First-principles data

- monoclinic ordered Sb2Se0.5Te2.5 [C2/m, monoclinic], -0.5% uniaxial strain along [100]: r²SCAN calculated E_gap 0.00 eV
- monoclinic PbCd3Se2Te2 [Pm, monoclinic], -0.8% biaxial strain in the (010) plane: LDA calculated E_gap 0.82 eV
- trigonal ordered Ge0.25Si0.75 [P3m1, trigonal], +2% biaxial strain in the (10-10) plane: PBEsol0 calculated E_gap 1.40 eV
- trigonal ordered Cd0.5Zn0.5Te [P3m1, trigonal], -1.5% biaxial strain in the (0001) plane: HSE06 calculated E_gap 1.68 eV
- rhombohedral AuSbS2 [R-3m, rhombohedral]: RPBE calculated E_gap 0.00 eV
- tetragonal perovskite BaTiO3, -0.5% biaxial strain in the (100) plane: PBE0 calculated E_gap 4.08 eV [observed: unstrained BaTiO3 (tetragonal, P4mm): band gap = 3.2 eV]
- monoclinic VPt2Se4Te2 [C2/m, monoclinic], -1.6% uniaxial strain along [010]: PBE+D3(BJ) calculated E_gap 0.00 eV
- tetragonal Sr2GaTaO6 [I4/m, tetragonal], -2% uniaxial strain along [001]: AM05 calculated E_gap 4.14 eV
- hexagonal WAl5 [P6322, hexagonal]: LAK calculated E_gap 0.00 eV
- tetragonal Sr2HfSnO6 [P4/m, tetragonal], -1% biaxial strain in the (001) plane: LDA calculated E_gap 3.65 eV
- WZrSiGe [Pmm2]: r²SCAN calculated E_gap 0.00 eV
- hexagonal Ti6BSi2 [P-62m, hexagonal], +1.6% biaxial strain in the (0001) plane, other dimensions held: WC calculated E_gap 0.00 eV
- rhombohedral InBPSb [R3m, rhombohedral], at 3 GPa: optB88-vdW calculated E_gap 0.59 eV
- rhombohedral Zr2V3Ni [R-3m, rhombohedral]: PBEsol calculated E_gap 0.00 eV
- trigonal MgCd2ZnO4 [P3m1, trigonal], -1.5% biaxial strain in the (0001) plane: PBE+U calculated E_gap 0.16 eV
- trigonal ordered ZrS0.75Se1.25 [P3m1, trigonal], on the lattice of Pt4S3Se5: HSE03 calculated E_gap 0.00 eV
- trigonal ordered Sn0.125Ge0.25Si0.625 [P3m1, trigonal], -0.8% biaxial strain in the (0001) plane: r²SCAN calculated E_gap 0.00 eV
- ZrSn3O8 [P2]: B3LYP calculated E_gap 4.07 eV
- monoclinic Cd3Zn3S5Se [Cm, monoclinic], +1% biaxial strain in the (001) plane, other dimensions held: PBEsol calculated E_gap 1.18 eV
- GaAl2InO6 [Cm], -1% biaxial strain in the (001) plane: HSE06@PBE calculated E_gap 3.93 eV
- rhombohedral Na2TaNbO6 [R3, rhombohedral]: PBE0@PBE calculated E_gap 6.95 eV
- orthorhombic C [Fmmm, orthorhombic]: HSEsol calculated E_gap 0.00 eV [observed: C (diamond, Fd-3m): band gap = 5.47 eV (undoped)]
- rhombohedral CrCl3 [R-3, rhombohedral], on the lattice of CrBr3: rVV10 calculated E_gap 1.52 eV [observed: unstrained CrCl3 (phase not stated): band gap = 3.0 eV (bulk)]
- monoclinic NaNiO2 [P21/c, monoclinic]: PBEsol calculated E_gap 0.00 eV
- tetragonal CdF2 [P42/mnm, tetragonal]: PBE calculated E_gap 2.86 eV [observed: CdF2 (Fm-3m): band gap = 8.0 eV (approximate value)]
- CdCl2, sheet: HSE06 calculated E_gap 5.26 eV
- SrAuBi [P63/mmc], -0.5% biaxial strain in the (10-10) plane: HSE06 (remark: doubtful: the step to a band edge, which was taken from another method's bands, may not hold here) calculated E_gap 0.00 eV
- wurtzite InP [P63mc, hexagonal]: HSE06 calculated E_gap 1.41 eV [observed: InP (P63mc): band gap = 1.42 eV (nanostructure, 300 K, photoluminescence)]
- rhombohedral ordered PbS0.5Se0.5 [R-3m, rhombohedral]: HSE06 calculated E_gap 0.66 eV [observed: PbS0.5Se0.5 (alloy, Fm-3m): band gap = 0.33 eV (300 K)]
- CoCl2, sheet, +2.4% biaxial strain in its plane: HSE06 calculated E_gap 4.29 eV
- orthorhombic Sc3Nb3Bi2 [Amm2, orthorhombic], at 2 GPa: LDA calculated E_gap 0.00 eV
- cubic KMoIn2F6 [Fm-3m, cubic]: PBE0@PBE calculated E_gap 2.62 eV